Simulation summary

1. In₂SeS (space group P-3m1, trigonal), two-dimensional crystal, 2-layer: PBE+D3(BJ) calculated lowest direct bandgap 1.264 eV
2. Na2LiSbO4 (space group P-6m2), (11-20) surface, 3.6 Å film: MACE-MPA-0 (machine-learned potential) surface energy γ 0.23 J m-2
3. SnSSe (space group P3m1, trigonal), two-dimensional crystal, 5-layer: r2SCAN+D3(BJ) conduction-band effective mass 0.37 m_e
4. VWCN (space group R3m, rhombohedral), (11-20) face, t_film = 6.1 Å: GGA-PBE average nearest-neighbor distance ⟨d_NN⟩ 1.949 Å, film thickness measured between the outermost atomic centers 4.666 Å, shortest interatomic contact 1.902 Å
5. In₂Ga₂SSe₃ (space group Cm, monoclinic): PBE+D3(BJ) ΔH_f -0.54 eV per atom
6. Ga₆P₅As (space group Cm, monoclinic), neutral V_Ga center (site 6 of 6), supercell of 36 atoms: GGA-PBE (remark: doubtful) total spin moment per cell 0.332 Bohr magnetons, largest local spin magnetic moment μ_spin 0.037 Bohr magnetons
7. SnGeSe2 (space group P21/m), sheet, 2 layers: rev-vdW-DF2 (remark: doubtful) cleavage energy E_cl 0.42 J m-2
8. tungsten phosphide (space group I4₁md, tetragonal), (110) face, t_film = 5.7 Å: WC (remark: doubtful: it includes the strain energy of another functional's geometry) surface energy γ 2.14 J m-2
9. CuCrBr₄ (space group P2/m, monoclinic), two-dimensional crystal, 2-layer: vdW-DF2 cleavage energy E_cl 0.25 J m-2
10. TaNbRu₂ (space group P4/mmm, tetragonal), (110) face, t_film = 6.5 Å: GGA-PBE surface energy γ 2.35 J m-2
11. Cs₂AgGaCl₆ (space group P-3m1, trigonal), (11-20) face, t_film = 7.4 Å: GGA-PBE calculated lowest direct bandgap 2.506 eV
12. vacancy-ordered double perovskite rubidium hexachlorostannate (space group Fm-3m, cubic): PET-OMAD-S (machine-learned potential) average volume per atom 28.6 Å³/atom; vs measured: volume = 28.94 Å³/atom (diffraction)
13. CaGa2 (space group P63/mmc), (11-20) surface, 9.0 Å film: r²SCAN electronic density of states near the Fermi level (within about 0.2 eV) 0.627 states/eV per atom
14. ferroelectric LiNbO3 (space group R3c): r²SCAN lattice parameter along the a axis 5.137 Å, unit-cell parameter c 13.89 Å; vs measured: a = 5.148, c = 13.863 Å (single crystal, congruent composition)
15. TaNI (space group P3m1, trigonal): GGA-PBEsol electronic density of states near the Fermi level (within about 0.4 eV) 0.490 states/eV per atom
16. ScZnInO₄ (space group Imma, orthorhombic), neutral Zn_Sc center, 28-atom supercell, elemental reference states: MACE-MPA-0 (machine-learned potential) E_form 5.98 eV
17. Au₃Bi (space group Pmmn, orthorhombic), (001) face, t_film = 12.3 Å: PBE+D4 workfunction 4.21 eV
18. Zn₂Sn₃O₈ (space group P6₃mc, hexagonal), neutral V_Zn center (4-fold site), supercell of 26 atoms: GGA-PBEsol avg. 1NN radial relaxation around the defect (+ outward, − inward) 0.101 Å, largest displacement of a host atom 0.138 Å
19. PtSi₄ (space group P4/nbm, tetragonal): PET-OMat-S (machine-learned potential) bulk elastic modulus 127 GPa
20. Ti₃In, film with its surfaces parallel to the (0001) planes, ca. 7 Å thick, outermost indium exchanged for hafnium: GGA-PBEsol average nearest-neighbor distance ⟨d_NN⟩ 2.835 Å, distance between the outermost atomic planes 5.167 Å, substituent–host NN distance in the slab 2.932 Å
21. Au₂P₃TeI₂ (space group Pm, monoclinic): GGA-PBE (remark: doubtful: the cell and its end members may not have kept one structure) alloy formation enthalpy from the Pmma parent compounds AuTe₂I and AuP₂I 21.48 meV/atom
22. InAlO₃ (space group Cm, monoclinic), neutral V_In center (4-fold site), supercell of 30 atoms: r²SCAN total spin moment per cell 3 Bohr magnetons
23. MnZn₄Se₅ (space group R3m, rhombohedral), (11-20) face, t_film = 8.2 Å: r²SCAN average nearest-neighbor distance ⟨d_NN⟩ 2.411 Å, film thickness measured between the outermost atomic centers 6.643 Å, shortest interatomic contact 2.382 Å
24. TiMoCoAu (space group P4mm, tetragonal): GGA-PBE lattice parameter along the a axis 3.167 Å, unit-cell parameter c 5.989 Å, density ρ 11.05 g/cm³, average nearest-neighbor distance ⟨d_NN⟩ 2.625 Å, shortest interatomic contact 2.517 Å